First-principles data

Au2HgSiTe4 [I-42m] / DFT-r2SCAN (remark: without LO-TO splitting) / top optical phonon 326 cm⁻¹
hexagonal intermetallic Ti3Rh2CoAl3 [P-62m, no. 189] / DFT-r2SCAN (remark: without LO-TO splitting) / top optical phonon 375 cm⁻¹
monoclinic potassium silver bismuth chloride KAgBiCl6 [C2, no. 5] / PET-MAD-S 1.6 (machine-learned potential) (remark: without LO-TO splitting) / top optical phonon 248 cm⁻¹
CaAgIn5 [P4/mmm] / DFT-PBEsol (remark: without LO-TO splitting) / top optical phonon 183 cm⁻¹
Pt3Zn2Al [Cmmm] / DFT-HSE06 (remark: without LO-TO splitting) / top optical phonon 350 cm⁻¹
NaMgLa2 [Pmm2] / PET-OMat-S (machine-learned potential) (remark: without LO-TO splitting) / top optical phonon 169 cm⁻¹
epsilon-Ag3Sn, uniaxial [010] strain of -1.5% / DFT-r2SCAN (remark: without LO-TO splitting) / top optical phonon 152 cm⁻¹
tetragonal ScAsO4 [I4_1/a, no. 88] / DFT-HSE06 (remark: without LO-TO splitting) / top optical phonon 838 cm⁻¹
tetragonal intermetallic Cu3In [I4/mmm, no. 139] / MACE-MPA-0 (machine-learned potential) (remark: without LO-TO splitting) / top optical phonon 197 cm⁻¹
gamma-Ni2SiO4, biaxially strained by +3% in the (111) plane / PET-OMat-S (machine-learned potential) (remark: without LO-TO splitting) / top optical phonon 778 cm⁻¹ [measured: unstrained Ni2SiO4 (spinel, Fd-3m): highest zone-centre phonon = 849 cm⁻¹ (Raman)]
monoclinic BaCuSi2P3 [P2_1/m, no. 11] / MACE-MPA-0 (machine-learned potential) (remark: without LO-TO splitting) / top optical phonon 402 cm⁻¹
cubic intermetallic MgZrFe4 [F-43m, no. 216] / PET-OMat-S (machine-learned potential) (remark: without LO-TO splitting) / top optical phonon 321 cm⁻¹
cubic intermetallic TiNiCo4 [F-43m, no. 216] / DFT-PBEsol (remark: without LO-TO splitting) / top optical phonon 420 cm⁻¹
tetragonal Al5P3Sb2 [I-4m2, no. 119] / DFT-PBEsol (remark: without LO-TO splitting) / top optical phonon 425 cm⁻¹
monoclinic Tl3In2Cl2Br3 [Cm, no. 8], (001) in-plane biaxial strain of +2.4%, no out-of-plane cell relaxation / DFT-PBEsol (remark: without LO-TO splitting) / top optical phonon 114 cm⁻¹
cubic intermetallic LiTiRhSn [F-43m, no. 216] / DFT-PBEsol (remark: without LO-TO splitting) / top optical phonon 416 cm⁻¹